First-principles data

r²SCAN predicts that Li2HgSnS2Se2 (No. 42) has a θD from elastic constants of 207.6 K. PET-OMAD-S (machine-learned potential) predicts that ordered InAs0.4Sb0.6 (No. 44) has a θD from elastic constants of 206.2 K. r²SCAN predicts that NbMn2Ga (No. 225) (in the MoMn2Ga lattice) has a θD from elastic constants of 383.8 K. PBEsol predicts that cesium tellurate (No. 139) has a θD from elastic constants of 280.7 K. PBEsol predicts that MoPtGa (No. 65) has a θD from elastic constants of 271.0 K. r²SCAN predicts that MgBePb2P4 (No. 82) has a θD from elastic constants of 298.6 K. HSE06 gives Ag2Zn2AlGaS6 (P1) a θD from elastic constants of 304.7 K. HSE06 predicts that BaZrSe3 (I4/mcm) (remark: doubtful: two programs disagree under PBEsol) has a θD from elastic constants of 241.7 K. HISS+SOC gives ordered ZnHf0.5Zr0.5N2 (No. 10) a θD from elastic constants of 399.5 K. HSE06 gives Sr2AsCl (R-3m) a θD from elastic constants of 224.2 K. r²SCAN predicts that germanium telluride (No. 194) has a θD from elastic constants of 246.2 K. Measurements on GeTe (rhombohedral, R3m) find a Debye temperature of 215.3 K (ceramic, 300 K, from elastic constants, derived from ultrasonic sound velocities). r²SCAN predicts that ordered LiLuPdSi0.5Ge0.5 (No. 160) has a θD from elastic constants of 304.3 K. r²SCAN gives GaBSb2 (No. 160) a θD from elastic constants of 331.4 K. PBEsol predicts that In2S2Te (Immm) has a θD from elastic constants of 212.6 K. r²SCAN gives lanthanum gallate (No. 74) a θD from elastic constants of 446.5 K. PBEsol predicts that NaScAsH (No. 186) has a θD from elastic constants of 330.6 K. PBEsol predicts that CaAsO3 (No. 148) has a θD from elastic constants of 469.5 K. r²SCAN gives BaMgAsH (P4/nmm) a θD from elastic constants of 292.6 K. r²SCAN gives Sr2AgSn (No. 11) a θD from elastic constants of 193.2 K. r²SCAN predicts that LiAgIn2Se4 (No. 82) has a θD from elastic constants of 186.9 K. MACE-MPA-0 (machine-learned potential) gives FePt6Pd (No. 139) a θD from elastic constants of 277.6 K. PBEsol predicts that ZrNiSi3 (No. 65) has a θD from elastic constants of 577.7 K. PBEsol predicts that CaCuAs (No. 187) has a θD from elastic constants of 357.8 K. r²SCAN predicts that BaCd2 (No. 74) has a θD from elastic constants of 108.0 K. r²SCAN predicts that ZrSi3C4 (No. 38) has a θD from elastic constants of 707.2 K. MACE-MPA-0 (machine-learned potential) gives PuPt (No. 166) (remark: not the ground state) a θD from elastic constants of 170.2 K. PBEsol predicts that KSnP (P63mc) has a θD from elastic constants of 253.1 K. SevenNet-0 (machine-learned potential) gives MgSc3O (No. 65) a θD from elastic constants of 388.9 K. HSE06 gives Mg3MnO4 (Cmmm) a θD from elastic constants of 801.9 K. r²SCAN gives ordered In4PbAs0.5P1.5 (No. 6) a θD from elastic constants of 228.7 K. r²SCAN predicts that CuCoSnSe4 (No. 74) has a θD from elastic constants of 302.8 K. HSE06 predicts that TiMo5 (No. 65) (in the HfMo5 lattice) has a θD from elastic constants of 449.8 K.